DFT results

Pd$_2$In$_3$ (P$\bar{3}$m1, #164) was studied in WC, where its formation enthalpy equals -0.48 eV per atom. In the lab, it shows a formation enthalpy of -285 kJ/mol (at 300 K, by direct drop calorimetry).
Within DFT-r2SCAN, Co3Al (Fm-3m) (remark: without LO-TO splitting) is found to have a highest optical phonon frequency at Γ of 360 cm⁻¹.
Ni6Ge2Si (P-62m) was studied in DFT-PBEsol, where its average volume per atom equals 11.3 Å^3/atom.
ordered In$_{0.5}$Al$_{0.5}$As$_{0.5}$Sb$_{0.5}$ (Pmm2, #25) (uniaxial strain ε = +2.4% along [010]) was studied in DFT-PBEsol, where its lowest ω$_{opt}$(Γ) (< 0 if imaginary) equals 33.94 cm⁻¹.
Within DFT-HSE06, VRuCuZn (F$\bar{4}$3m, #216) (remark: doubtful) is found to have a formation enthalpy of -0.14 eV per atom.
Li$_2$SnI$_6$ (R$\bar{3}$, #148) was studied in r²SCAN+D3(BJ), where its CBM effective mass equals 1.23 m₀.
Ba2BiInS5 (Cmc21) was studied in GAM, where its average volume per atom equals 29.2 Å^3/atom. Experimentally, Ba2BiInS5 (Cmc21) has a volume of 27.36 Å³/atom (293 K, diffraction).
ScInSb$_2$S$_6$ (R3m, #160) ((0001) biaxial strain, ε = -3%) was studied in GW (G0W0@PBEsol), where its theoretical band gap E$_g$ equals 0.82 eV.